DFT results

## HfTa₂Nb₄N₇ (C2/m)
r²SCAN results
near-Fermi-level density of states (DOS, window half-width ≈ 0.4 eV): 0.355 states/eV per atom

## ordered Hf₀.₅Zr₀.₅SnS₄ (Pm), 2D slab, layer count 1
HSE06@PBE results
ionization energy: 7.14 eV

## cubic AlAs
PBE results
V/N: 23.5 Å³/atom
measured: volume 22.67 Å³/atom (diffraction)

## Pb3Se2Te (Immm), neutral Te vacancy, 30-atom cell, from the pure elements
WC results
remark: doubtful: it includes the strain energy of another functional's geometry
formation enthalpy: 1.88 eV